antifluorite Li$_{2}$O, +2.4% equibiaxial strain in (110) | DFT (PBEsol) | static dielectric constant 8.1; vs experimental value: unstrained Li2O (Fm-3m): static permittivity = 6 (at 7-15 GHz, before irradiation, microwave cavity perturbation)
GaB$_{4}$As$_{3}$PSb (P1, triclinic), uniaxial strain ε = -0.8% along [100] | r2SCAN meta-GGA | static dielectric constant 10.9
Ba2AlO3Cl (P4/nmm) | DFT (PBEsol) | static dielectric constant 14.5
AgAlS$_{2}$ (Pna2$_{1}$, orthorhombic) | r²SCAN+D4 | static dielectric constant 7.5
LuMoO$_{4}$I (C2/m, monoclinic) | DFT (PBEsol) (remark: doubtful) | static dielectric constant 11.7
Ba2HgO2Br2 (C2/m), +1.2% uniaxial strain along [001] | r2SCAN meta-GGA | static dielectric constant 9.9
LuTaO$_{4}$ (Cmc2$_{1}$, orthorhombic) | DFT (PBEsol) | static dielectric constant 25.7; vs experimental value: LuTaO4 (M'-type fergusonite, P2/a, P2/c): static permittivity = 16.2 (ceramic, 300 K, infrared reflectivity fit)
B1 Cl2 K1 O3 Zn2 (No. 155) | r²SCAN+D3(BJ)-ATM | static dielectric constant 4.9
chalcopyrite ZnSiN$_{2}$, +1% equibiaxial strain in (110) | DFT (PBEsol) | static dielectric constant 9.9
FrBe$_{2}$BO$_{3}$F$_{2}$ (R32, rhombohedral), +2% biaxial strain in (0001), no Poisson relaxation | r2SCAN meta-GGA | static dielectric constant 5.5
SrMgAsO4F (C2/c, monoclinic), on the lattice of CaMgAsO4F | DFT (PBEsol) | static dielectric constant 9.4
cubic CaSiO$_{3}$ perovskite, +4.5% equibiaxial strain in (110) | r2SCAN meta-GGA (remark: doubtful: two programs disagree under PBEsol) | static dielectric constant 51.9; vs experimental value: unstrained CaSiO3 (wollastonite, P-1): static permittivity = 6.57 (60 Hz, 250 mesh powder in liquid, powder in dielectric liquid)
Ca$_{3}$PBr$_{3}$ (Pm-3m, cubic), ε = -1.5% along [001], all other strain components zero | r2SCAN meta-GGA | static dielectric constant 10.0
SnGe3Se8 (P-4) | DFT (PBEsol) | static dielectric constant 12.5
orthorhombic SrPbO$_{3}$ (Pnma, orthorhombic) | DFT (PBEsol) (remark: doubtful) | static dielectric constant 23.9
SrScInSnO$_{6}$ (R3, rhombohedral) | DFT (PBEsol) | static dielectric constant 13.9
NaAlS2 (C2) | DFT (PBEsol) | static dielectric constant 4.4
ordered Ba$_{0.25}$Sr$_{0.5}$Ca$_{0.25}$O (Cmmm, orthorhombic), -2.4% biaxial strain in (001), no Poisson relaxation | DFT (PBEsol) | static dielectric constant 21.3
KCuS (Cmcm, orthorhombic) | r²SCAN+D3(BJ)-ATM | static dielectric constant 5.6
CaO (F-43m) | AM05 | static dielectric constant 7.2; vs experimental value: CaO (Fm-3m): static permittivity = 12.2 (single crystal, 298 K)
ordered BeSe$_{0.5}$Te$_{0.5}$ (I-42d, tetragonal), +2.25% biaxial strain in (100), no Poisson relaxation | r2SCAN meta-GGA | static dielectric constant 8.3
InC$_{3}$O$_{6}$H$_{3}$ (R3m, rhombohedral) | DFT (PBEsol) | static dielectric constant 15.9
NaInHfF$_{6}$ (P312, trigonal) | DFT (PBEsol) | static dielectric constant 11.9
Ba2AlNbO6 (Fm-3m), +2.4% uniaxial strain along [111], other dimensions held | DFT (PBEsol) | static dielectric constant 31.5
YAsO$_{3}$ (R3m, rhombohedral) | DFT (PBEsol) | static dielectric constant 7.4
ScTlSSe (P-6m2, hexagonal) | DFT (PBEsol) (remark: doubtful) | static dielectric constant 27.8
β-Si$_{3}$N$_{4}$ (P6$_{3}$/m, hexagonal), sheared by +1.12% between the [0001] and [1-100] axes | DFT (PBEsol) | static dielectric constant 8.3; vs experimental value: unstrained Si3N4 (β, P63/m): static permittivity = 7.9 (ceramic, 298 K)
Rb2Ca2SbBi (P4mm), +3% uniaxial strain along [100], other dimensions held | DFT (PBEsol) (remark: doubtful) | static dielectric constant 13.2
Na4AuBr2Cl (P2/m) | DFT (PBEsol) | static dielectric constant 7.5
ramsdellite TiO2 (Pnma), +2.4% biaxial strain in the (100) plane, other dimensions held | r2SCAN meta-GGA | static dielectric constant 118.4; vs experimental value: unstrained TiO2 (tetragonal): static permittivity = 100 (at 1 MHz)
RbSiH3 (P21/m) | DFT (PBEsol) | static dielectric constant 7.0
YK$_{2}$BiSeS$_{3}$ (Pm, monoclinic), keeping the YTl$_{2}$BiSeS$_{3}$ lattice | r2SCAN meta-GGA | static dielectric constant 23.1